Q: What does HSE06 give for YRuIrGa2 (I-4m2)?
A: The volume is 17.8 Å^3/atom.

Task: estimate the SG4 result for Sr$_2$Ag$_3$In (Cm).
Answer: volume 25.7 Å^3/atom

Task: estimate the vdW-DF-C09 result for PbMg2H6 (P4/mmm).
Answer: volume 12.9 Å^3/atom

Task: estimate the PBEsol result for NaMg2InSe3S (Cm).
Answer: volume 27.1 Å^3/atom

Task: estimate the LDA result for Mg2FeH6 (Fm-3m) (at 20 GPa).
Answer: volume 5.8 Å^3/atom
Experiment gives Mg2FeH6 (Fm-3m) at ambient pressure a volume of 7.38 Å³/atom (diffraction).

Task: estimate the r²SCAN result for V6AlZn (Amm2).
Answer: volume 13.5 Å^3/atom

Q: What does rVV10 give for InSe (C2/m)?
A: The volume is 30.9 Å^3/atom.

Task: estimate the BLYP result for LaScAg$_2$F$_8$ (I4/mmm).
Answer: volume 15.1 Å^3/atom

Task: estimate the PBEsol result for Mg$_3$LaAl$_8$ (P3m1).
Answer: volume 19.4 Å^3/atom

Q: What does WC give for Na2ZnSiS2Se2 (Fmm2)?
A: The volume is 24.1 Å^3/atom.

Q: What does PBEsol give for SnGe$_2$ (P$\bar{3}$m1) (+0.5% (0001) biaxial strain)?
A: The volume is 26.9 Å^3/atom.

Q: What does LDA give for V3Zn (Cmmm)?
A: The volume is 12.6 Å^3/atom.